According to LDA, a chlorine-on-sulfur substitution (next to 5 Zr) in HfZr3Si4S4 (I4mm) (1-in-8 replacement) (remark: doubtful: it includes the strain energy of another functional's geometry) has an energy of substitution of 0.8 eV.
At the LDA level, orthorhombic PtSi (Pnma) shows an average DOS within approximately ±0.4 eV of the Fermi level of 0.244 states/eV per atom.
At the SevenNet-l3i5 (machine-learned potential) level, a scandium-on-yttrium substitution (site 2 of 2) in cubic Y2O3 (Ia-3) (1-in-16 replacement) shows an energy of substitution of 0.2 eV.
At the LDA level, WMoSi4 (C2/m) (remark: without LO-TO splitting) shows a highest-frequency Γ mode without LO–TO splitting of 441 1/cm.
According to HSEsol, a free-standing 2D crystal of Sb2S3 (R-3m) (number of layers: 2) has an electron affinity χ of 5.1 eV.
At the GGA-PBE level, a (001) slab of IrRu2NiGe2 (P-4m2) (t_film = 18.7 Å) shows a specific surface energy of 1.5 J/m2.
According to r²SCAN, a free-standing 2D crystal of BN (P-6m2) (number of layers: 2) (remark: doubtful) has an electron affinity χ of 1.1 eV. Experiment gives BN (cubic, F-43m) an electron affinity of -0.3 eV.
At the MACE-MPA-0 (machine-learned potential) level, RbAuI3 (C2/m) shows a volume of 44 Å^3/atom. In the lab, it shows a volume of 40.85 Å³/atom (295 K, diffraction).
At the GGA-PBEsol level, a free-standing 2D crystal of TiMoS4 (Pm) (number of layers: 2) shows a vacuum work function of 6.2 eV.
According to GGA-PBEsol, C11b NbSi2 has an average DOS within approximately ±0.2 eV of the Fermi level of 0.314 states/eV per atom and a mean magnitude of the group velocity on the Fermi surface of 6.778 10⁵ m/s.
According to r²SCAN, a (11-20) slab of wurtzite MgO (P63mc) (t_film = 6.6 Å) has a specific surface energy of 1.5 J/m2. Experimentally, MgO (Fm-3m) has a mean surface energy of 1.04 J/m² (powder, heat of solution).
According to GGA-PBEsol, a gallium-on-tin substitution (site 1 of 3) in WSn3O8 (Pmmm) (16.7% Ga doping) has a lattice parameter along the a axis of 3.143 angstrom, a b of 6.681 angstrom, a c-axis lattice parameter of 6.740 angstrom, an average bond length at the dopant site (6 nearest neighbors) of 2.015 angstrom and a relative change in volume per atom of -3.691 %.
At the GGA-PBEsol level, a bismuth-on-tin substitution (site 3 of 4) in SnGe (P3m1) (6.25% Bi doping) shows an average DOS within approximately ±0.4 eV of the Fermi level of 0.193 states/eV per atom.
According to GGA-PBEsol, an arsenic-on-silicon substitution in SiGe (Iba2) (25% As doping) has an average DOS within approximately ±0.4 eV of the Fermi level of 0.301 states/eV per atom.
At the optB88-vdW level, the (001) surface of In (I4/mmm) (4.6 Å film) (remark: doubtful) shows an average DOS within approximately ±0.2 eV of the Fermi level of 0.824 states/eV per atom.
According to GGA-PBEsol, a (100) slab of Co3Pd (Imm2) (t_film = 6.4 Å) has a specific surface energy of 2.5 J/m2.